First-principles data

ordered Rb₂Se₀.₅Te₀.₅ (R3̄m), -2.4% isotropic strain within the (112̄0) plane / vdW-DF3-opt1 / energy relative to the unstrained cell 3.819 meV/atom / mean in-plane stress, positive in tension -0.568 GPa
InGaAsP (P-4m2), -1.5% uniaxial strain along [001] / r2SCAN / energy relative to the unstrained cell 1.244 meV/atom / uniaxial stress, positive in tension -1.081 GPa
ordered Mg₀.₂Zn₀.₈Te₀.₈S₀.₂ (I4̄) / HSE06 / calculated smallest direct gap 2.388 eV
Ba3 Nb2 O9 Sr1 (P3̄m1), uniaxially strained by +3% along [112̄0] / PBEsol (remark: without LO-TO splitting) / highest zone-center phonon 815 cm⁻¹
ordered Sc₂Hf₀.₅Ti₀.₅Ir₃ (C2/m), ε_biax = +1% in the (100) plane, all other strains zero / r2SCAN / lowest optical phonon at the zone centre (negative if imaginary) 52.82 cm⁻¹
Hf2 O6 Pb1 Sr1 (Imm2) / PET-OMAD-S (machine-learned potential) / volume 13.6 Å³ per atom
Al1 Ti4 W3 (Pmmm) / r2SCAN+SOC / density of states within about 0.2 eV of the Fermi level 1.012 states/eV per atom
calcium magnesium oxide (Pmmn), +0.8% isotropic strain within the (001) plane / r2SCAN+D3(BJ)-ATM / volume 11.6 Å³ per atom
cadmium stannate (C2/m) / rSCAN / electron effective mass 0.20 electron masses; vs expt.: Cd2SnO4 (alloy, Fd-3m): electron mass 0.35 m_e (film, Drude fit of reflectance and transmittance)
S3 Ta1 Te1 Zr1 (P3m1) / r2SCAN+D3(BJ) (remark: without LO-TO splitting) / highest zone-center phonon 371 cm⁻¹
Mg1 Na1 O2 Rb1 (C2/c), ε_biax = +3% in the (001) plane, all other strains zero / r2SCAN+D3(BJ) / energy relative to the unstrained cell 10.98 meV/atom / mean in-plane stress, positive in tension 3.486 GPa
Cu2 Mg1 Sc1 (Fm3̄m), +1% isotropic strain within the (111) plane / HSE06 / density of states within about 0.2 eV of the Fermi level 0.572 states/eV per atom / mean Fermi velocity 5.965 10⁵ m/s / energy relative to the unstrained cell 1.735 meV/atom / mean in-plane stress, positive in tension 1.534 GPa
In4 Rb1 Se4 Tl3 (Cm) / AM05 (remark: doubtful: it includes the strain energy of another functional's geometry) / formation energy -0.43 eV per atom
Ge3 Mo1 Si1 Ti1 (C2), -1.5% isotropic strain within the (010) plane / PBEsol (remark: doubtful) / energy relative to the unstrained cell 7.751 meV/atom
PdIn2 (Fm-3m) / BEEF-vdW / bulk modulus 60 GPa
Co1 Ga2 Se4 (I4̄2m) / PBEsol+DMFT / largest lasting moment of a d shell in the paramagnet 2.833 μB / largest instantaneous moment of a d shell 2.873 μB